Compound & Symmetry & Case & observed & Method & Result \\
\hline
orthorhombic Al$_2$SrS$_2$Se$_2$ & Cccm & - & - & DFT (r2SCAN) & volume per atom 25 Å³/atom \\
LuBiO2I2 & P4mm & - & - & rVV10 & formation energy from the elements -2.1 eV atom⁻¹ \\
Zn2Cu & P4/nmm & -3.6% biaxial strain in the (001) plane, other dimensions held & - & DFT-LDA & average DOS within approximately ±0.2 eV of the Fermi level 0.204 states/eV per atom \\
RbZnSb & P-6m2 & - & - & PET-MAD-S 1.6 (machine-learned potential) & K$_0$ 27 GPa \\
cubic copper nitride (Cu$_3$N) & Pm-3m & - & volume 13.87 Å³/atom (diffraction) & TPSSh & volume per atom 14 Å³/atom \\
Mg3CdO2S2 & C2 & - & - & DFT (PBEsol) & volume per atom 17 Å³/atom \\
tetragonal zirconium oxide (ZrO$_2$) & P4$_2$/nmc & [100]–[001] shear strain: +1.5% & unstrained ZrO2 (P42/nmc): thermal conductivity 2.3 W/(m K) (TZP ceramic); unstrained ZrO2 (tetragonal, P42/nmc): thermal conductivity 2.5 W/(m K) (ceramic, 293 K, Y2O3-stabilised (Y-TZP)) & DFT (r2SCAN) & minimum optical phonon frequency ω$_{min}$ at the Γ point (imaginary modes negative) 104.0 cm-1; lattice thermal conductivity at 300 K, averaged over x, y and z 5.484 W m⁻¹ K⁻¹; lattice contribution to the thermal conductivity normal to the c axis at 300 K 6.135 W m⁻¹ K⁻¹; phonon thermal conductivity along the c-axis at 300 K 4.183 W m⁻¹ K⁻¹; direction-averaged lattice contribution to the thermal conductivity at 300 K with every element isotopically pure 5.503 W m⁻¹ K⁻¹ \\
orthorhombic InLuOS & Cmme & - & - & DFT (r2SCAN) & formation energy from the elements -2.0 eV atom⁻¹ \\
KAuSi2 & P4/mmm & - & - & hybrid DFT (HSE06) & calculated minimum direct energy gap 0.934 eV; harmonic mean of the directional hole effective masses 0.516 m₀ \\
beta-MnNi & - & uniaxially strained by +3% along [111] & unstrained MnNi (Pm-3m): volume 13.23 Å³/atom (diffraction) & r²SCAN-L & volume per atom 13 Å³/atom \\
CrB-type ScSi & Cmcm & external pressure of 2.5 GPa & ScSi (Cmcm) at ambient pressure: band gap 0 eV (metallic, no gap) & HSEsol & calculated VBM–CBM gap 0.0 eV \\
monoclinic rubidium actinium yttrium telluride (Rb$_2$AcYTe$_4$) & P2/m & - & - & DFT (r2SCAN) & ε(0) 12 \\